| formula | symmetry | case | experimental value | method | average volume per atom [Å3/atom] |
|---|---|---|---|---|---|
| NiB | Cmcm, #63 | biaxial ε∥ = -1.6%, (100) plane | unstrained NiB (Cmcm): volume 8.02 Å³/atom (diffraction) | PBEsol | 7.7 |
| NbVC2 | P-6m2 | - | - | PET-OMat-S (machine-learned potential) | 12.2 |
| Mo2ZrCN2 | P3m1 | - | - | PET-OMat-S (machine-learned potential) | 10.9 |
| Cu₂BaAs₂ | I4/mmm, #139 | - | - | CHGNet 0.3.0 (machine-learned potential) | 20.8 |
| CdI2-type PdTe₂ | - | - | volume 23.90 Å³/atom (113 K, diffraction) | PBE | 25.2 |
| Al₃Rh | P6̄m2, #187 | - | - | PET-OMAD-S (machine-learned potential) | 15.2 |
| rock-salt HfN | Fm3̄m, #225 | - | volume 11.53 Å³/atom (diffraction) | PBE | 11.8 |
| YKO₂ | R3̄m, #166 | - | - | r2SCAN | 16.0 |
| WC-type MoP | - | - | volume 14.35 Å³/atom (diffraction) | PBE | 14.6 |
| Ca₄S₃O | Pm3̄m, #221 | - | - | PBEsol | 20.6 |
| GaSb-I | - | under uniaxial strain of -2% in the [001] direction | - | PBE | 29.8 |
| CaGeO₃ | R3̄c, #167 | - | CaGeO3 (Pnma): volume 10.32 Å³/atom (diffraction) | PET-OMat-S (machine-learned potential) | 14.9 |
| half-Heusler NiScSb | F4̄3m, #216 | at a pressure of 7.5 GPa | - | PET-OMat-S (machine-learned potential) | 17.8 |
| Heusler LuCu2In | Fm-3m | - | volume 17.24 Å³/atom (diffraction) | LDA | 16.1 |
| NaN₃ | R3̄m, #166 | - | - | LDA | 13.3 |
| AlCuNi | Imm2, #44 | - | - | PET-OMAD-S (machine-learned potential) | 11.7 |
| A15 SnV₃ | - | - | volume 15.35 Å³/atom (diffraction) | PBE | 15.3 |
| NiSc | Pm3̄m, #221 | at a pressure of 8 GPa | NiSc (Pm-3m) at ambient pressure: volume 15.94 Å³/atom (diffraction) | PBEsol | 14.4 |
| cubic SiB₆ | - | - | volume 10.06 Å³/atom (diffraction) | PET-MAD-S 1.6 (machine-learned potential) | 9.9 |
| ordered HgSe₀.₇₅S₀.₂₅ | P4̄3m, #215 | - | - | PBE | 29.6 |
| TlH₃ | Pm3̄m, #221 | - | - | PBEsol | 14.8 |
| zinc-blende ZnSe | - | under uniaxial strain of -1.6% in the [001] direction | unstrained ZnSe (F-43m): volume 22.55 Å³/atom (diffraction) | r2SCAN | 22.7 |
| HgY | Pm3̄m, #221 | - | volume 24.96 Å³/atom (diffraction) | LDA | 23.9 |
| rock-salt YAs | Fm3̄m, #225 | biaxial ε∥ = -3%, (001) plane | unstrained YAs (Fm-3m): volume 24.21 Å³/atom (diffraction) | PBEsol | 22.5 |